First-principles data

Formula	Space group	System	Theory	Result	experiment
InGa2SbAs4	Pmm2	-	r2SCAN+SOC	calculated band gap E_g 0.00 eV	-
AgMnInTe3	P1	-1.5% biaxial strain in the (100) plane	r²SCAN	longest Ag bond length in the first coordination shell 2.806 Å; strain perpendicular to the (100) plane 1.788 %	-
germanium carbide	Imm2	-	r²SCAN	volume per atom 12.2 Å³ per atom	-
In4GaAs3Sb2	R3m	+0.5% biaxial strain in the (11-20) plane	SOGGA	volume per atom 29.5 Å³ per atom	-
Li3AgSi2O6	P21	-	CAM-B3LYP	calculated minimum direct energy gap 7.268 eV	-
CaZnBr2	R-3m	on the lattice of CaHgBr2	LDA	mean high-frequency relative permittivity 3.611; direction-averaged n(0) 1.900; birefringence (n_e − n_o) -0.093	-
ordered Ga0.25Al0.75N	R3m	at 12 GPa	evGW0@PBEsol	calculated minimum direct energy gap 5.207 eV	Ga0.25Al0.75N (alloy, wurtzite, P63mc): band gap 5.25 eV (film, 300 K, deep-UV photoluminescence)
MoPt2Ni	P4/mmm	-	EAM (force field)	bulk modulus B_0 188 GPa	-
NiSn	P63/mmc	+0.75% uniaxial strain along [0001]	WC	density of electronic states g(E) within roughly 0.2 eV on either side of the Fermi level 0.524 states/eV per atom; mean carrier speed at the Fermi energy 6.930 10⁵ m/s	-
RbKHgTe	F-43m	-	PBEsol	volume per atom 35.9 Å³ per atom	-
GaAlB2P4	Amm2	on the lattice of GaAlB2As4	r²SCAN	lowest optical-branch frequency at the BZ center (negative for an imaginary mode) 119.3 cm-1	-
Sc2NiAl	P4/mmm	-	PBEsol	Debye temperature Θ_D from the average sound velocity 410.5 K	-